AlNb₂Sc in P4/mmm, tetragonal | HISS (remark: without LO-TO splitting) | top zone-centre optical mode 348 cm-1
PdRhIn2 in P4/mmm | PET-OMat-S (machine-learned potential) (remark: without LO-TO splitting) | top zone-centre optical mode 160 cm-1
ZrTiAg in P4/nmm | EAM (force field) (remark: without LO-TO splitting) | top zone-centre optical mode 246 cm-1
AuTe₂Y in R3m, rhombohedral | vdW-DF2 (remark: without LO-TO splitting) | top zone-centre optical mode 198 cm-1
KSrBiBr6 in P312 | CAM-B3LYP (remark: without LO-TO splitting) | top zone-centre optical mode 153 cm-1
Lu₂MgO₆Si in I4/m, tetragonal | MACE-MPA-0 (machine-learned potential) (remark: without LO-TO splitting) | top zone-centre optical mode 802 cm-1
Z-phase CrNTa in P4/nmm, tetragonal | DFT-r2SCAN (remark: without LO-TO splitting) | top zone-centre optical mode 589 cm-1
AlFeNiTi in F-43m, cubic, +1.5% biaxial strain in the (001) plane | PET-OMat-S (machine-learned potential) (remark: without LO-TO splitting) | top zone-centre optical mode 343 cm-1
Al₃As₂P in I-4m2, tetragonal | DFT-PBEsol (remark: without LO-TO splitting) | top zone-centre optical mode 424 cm-1
As₂B₄InP₃ in R3m, rhombohedral | MACE-MPA-0 (machine-learned potential) (remark: doubtful: it relaxed to a cell whose proportions differ from the given one's by over 8%; without LO-TO splitting) | top zone-centre optical mode 596 cm-1
CdS₃TeZn₃ in Cm, monoclinic, -1.5% uniaxial strain along [100] | revPBE0 (remark: without LO-TO splitting) | top zone-centre optical mode 300 cm-1
S₃Zr in P2₁/m, monoclinic, +2.25% uniaxial strain along [100] | rev-vdW-DF2 (remark: without LO-TO splitting) | top zone-centre optical mode 506 cm-1 [measured: unstrained S3Zr (monoclinic S3Zr type, P21/m): highest zone-centre phonon = 527 cm⁻¹ (Raman spectroscopy)]